At the GGA-PBEsol level, D019 Ti3Sn (P63/mmc) (+0.75% uniaxial strain along [0001]) shows a mean atomic volume of 17.4 Å3/atom. According to GGA-PBEsol, tetragonal Ti-Mo-Al compound Ti4MoAl3 (P4/mmm) has a mean atomic volume of 15.7 Å3/atom. At the SevenNet-0+D3(BJ) (machine-learned potential) level, monoclinic ordered Ga0.375Al0.625N (Pm) (Pm order with 58% unlike pairs) shows a mean atomic volume of 10.8 Å3/atom. According to rVV10, triclinic IAtCl2 (P-1) has a mean atomic volume of 34.8 Å3/atom. At the GGA-PBEsol level, monoclinic potassium sodium niobium oxide KNaNb2O6 (Cm) shows a mean atomic volume of 12.6 Å3/atom. At the SevenNet-l3i5 (machine-learned potential) level, monoclinic sodium ruthenium fluoride Na3RuF7 (Cm) shows a mean atomic volume of 14.4 Å3/atom. At the PET-OMat-S (machine-learned potential) level, cubic La-Ru-Sn compound La3RuSn (Pm-3m) (at 2 GPa) shows a mean atomic volume of 31.2 Å3/atom. At the GGA-PBEsol level, tetragonal cesium thallium ruthenium bromide CsTlRuBr6 (P4/nmm) shows a mean atomic volume of 30.3 Å3/atom. At the rev-vdW-DF2 level, trigonal Ga8TeSe4S3 (P3m1) (at 1 GPa) shows a mean atomic volume of 23.6 Å3/atom. As measured, TaC (Fm-3m) has a volume of 11.04 Å³/atom (diffraction). According to rev-vdW-DF2, B1 TaC has a mean atomic volume of 11.0 Å3/atom. At the SevenNet-0 (machine-learned potential) level, cubic NaAu3GeTe4 (P-43m) shows a mean atomic volume of 33.7 Å3/atom. According to r²SCAN, trigonal strontium niobium iron oxide Sr3NbFe2O9 (P-3m1) (remark: doubtful) has a mean atomic volume of 12.1 Å3/atom. In experiments on Sc2Co3Si (P63/mmc), the volume is 13.96 Å³/atom (diffraction). At the PET-OMat-S (machine-learned potential) level, Sc2Co3Si (P63/mmc) shows a mean atomic volume of 13.6 Å3/atom. At the MACE-MPA-0 (machine-learned potential) level, monoclinic copper silver oxide CuAg2O (C2/m) shows a mean atomic volume of 14.1 Å3/atom. According to PET-OMat-S (machine-learned potential), Ag2ScTlS4 (I-4) has a mean atomic volume of 25.4 Å3/atom. At the MEAM (force field) level, orthorhombic Mn-Fe-Co-Ni compound Mn2Fe4CoNi5 (Pmm2) (-0.5% uniaxial strain along [010]) shows a mean atomic volume of 11.5 Å3/atom. According to SCAN+rVV10, RbLiZnS2 (I-4m2) has a mean atomic volume of 21.0 Å3/atom. According to r2SCAN+D3(BJ), C11H15CuCl2N2O2 (P1) has a mean atomic volume of 9.6 Å3/atom. At the SOGGA11 level, trigonal V-Os compound V2Os (P-3m1) shows a mean atomic volume of 14.0 Å3/atom. According to GGA-PBEsol, BAl2P2As (P3m1) has a mean atomic volume of 18.2 Å3/atom. At the PET-OMat-S (machine-learned potential) level, rhombohedral In3GaBAs5 (R3m) shows a mean atomic volume of 25.3 Å3/atom. At the GGA-PBEsol level, tetragonal W-Fe-Ni compound WFe3Ni4 (I4/mmm) (at 2 GPa) shows a mean atomic volume of 11.0 Å3/atom. According to GGA-PBEsol, orthorhombic Ag-Cu-Au-Sn compound AgCuAu2Sn2 (Immm) (+1% uniaxial strain along [100]) has a mean atomic volume of 18.8 Å3/atom. At the PET-OMAD-S (machine-learned potential) level, monoclinic Cu2SiSe3 (Cm) (Cm order with 56% unlike pairs) shows a mean atomic volume of 20.3 Å3/atom.